Calculated properties

We ran r²SCAN on S10 Sr1 Y11 Zn2 (P21/m, no. 11) and found that its density is 4.71 g/cc, its E_compound − E_competing phases is 30 meV atom⁻¹, its cohesive energy is 5.27 eV atom⁻¹ and its density of states at the Fermi level is 0.29 per eV per atom.

We ran r²SCAN on Ba3 Ca1 O12 Ti4 (Im-3m, no. 229) and found that its B0 is 184 GPa.

When O5 V4 (I4/m, no. 87) is calculated with HSE, the calculated minimum direct energy gap is 1.69 eV, the density is 5.24 g/cc and the E_compound − E_competing phases is 15 meV atom⁻¹.

We ran HSE on La1 Mg1 Na1 O6 Te1 (Pc, no. 7) and found that its calculated band gap is 4.9 eV.

When Cd7 Cu1 In1 Mg23 O32 (P1, no. 1) is calculated with r2SCANh, the net magnetization is 0.0 Bohr magnetons per atom.

When the (0001) surface of NiMoO4 (R-3) is calculated with r2SCAN+U+rVV10, the semi-local DFT ionization potential (IP) is 8.84 eV and the χ (semilocal DFT) is 5.65 eV.

We ran r²SCAN on GdTiNbO6 (P21/c) and found that its calculated band gap is 3.9 eV.

When Na3As (P63cm) is measured, the formation enthalpy is -200 kJ/mol (powder, experimental enthalpy quoted from thermochemical tables). When Na3As (sodium arsenide) (P63cm, no. 185) is calculated with r2SCAN+rVV10, the enthalpy of formation is -0.5 eV atom⁻¹.

When the (0001) surface of PtIn (P6/mmm) (slab: large) is calculated with the study of adsorption in HSE06+D4 (starting from r2SCAN's structures) (remark: on one of two sides that nearly tie), the E_ads(S) from HSE06+D4 is -1.12 eV and the HSE06+D4 adsorption energy difference (H minus S) is 0.41 eV.

We ran r²SCAN on Be1 Ni1 W1 (Ama2, no. 40) and found that its density is 12.52 g/cc, its E_compound − E_competing phases is 95 meV atom⁻¹, its cohesive energy is 5.69 eV atom⁻¹ and its density of states at the Fermi level is 0.84 per eV per atom.

We ran r²SCAN on CaLu2O4 (P4122) and found that its G-modulus is 55 GPa and its Young's modulus is 145 GPa.

We ran GGA-PBEsol on Ir4 Sc5 Sn1 (P4/m, no. 83) and found that its net magnetization is 0.0 Bohr magnetons per atom.

We ran r²SCAN on the (10-1) surface of Ba2Cu2HfTe5 (C2/m) and found that its γ_surf is 0.2 J m⁻².

We ran r²SCAN on Sc2N (R-3m) and found that its surface energy of the most stable facet and termination is 1.48 J m⁻² and its work function of the most stable termination of the lowest-energy surface is 4.30 eV.

When Ag7 Ca4 Co15 Mn6 O42 (P3, no. 143) is calculated with r2SCAN+U+rVV10, the density is 5.92 g/cc and the E_compound − E_competing phases is 107 meV atom⁻¹.

We ran r²SCAN on Ba3 Mg2 Sn3 (Cmcm, no. 63) and found that its enthalpy of formation is -0.7 eV atom⁻¹.

We ran HSE on Ac1 Lu1 S3 (Pnma, no. 62) and found that its calculated band gap is 1.5 eV.

We ran r²SCAN on BaCu2Te2 (Pnma) and found that its G-modulus is 22 GPa and its Young's modulus is 59 GPa.

We ran RPBE on the (001) surface of Ta3Te2 (I4/mmm) and found that its H adsorption energy (RPBE) is 0.46 eV, its O adsorption energy (RPBE) is 1.67 eV and its DFT-RPBE ΔΔE_ads(H − O) is -1.21 eV.

When Cd1 O2 Tl2 (P63mc, no. 186) is calculated with r²SCAN, the enthalpy of formation is -0.9 eV atom⁻¹.

We ran r²SCAN on As3 Sn1 (R-3m, no. 166) and found that its ⟨γ⟩_Wulff is 0.33 J m⁻², its Wulff area ratio A_{hkl}/A_total for the dominant form is 44 %, its flatness of the minimum-surface-energy crystal shape is 2.24, its equilibrium crystal shape (ECS) elongation is 1 and its E_form (5 nm NP) is 0.035 eV atom⁻¹.

We ran r²SCAN on Lu2 Se4 Zn1 (P63mc, no. 186) and found that its net magnetization is 0.0 Bohr magnetons per atom.

When N6 Sc7 Sn2 (P63/mmc, no. 194) is calculated with r2SCAN+rVV10, the atomic volume is 14 Å3/atom.

When a neutral O vacancy in Ba3Ru2O7 (I4/mmm) (O-rich) is calculated with r²SCAN, the energy of formation is 3.8 eV.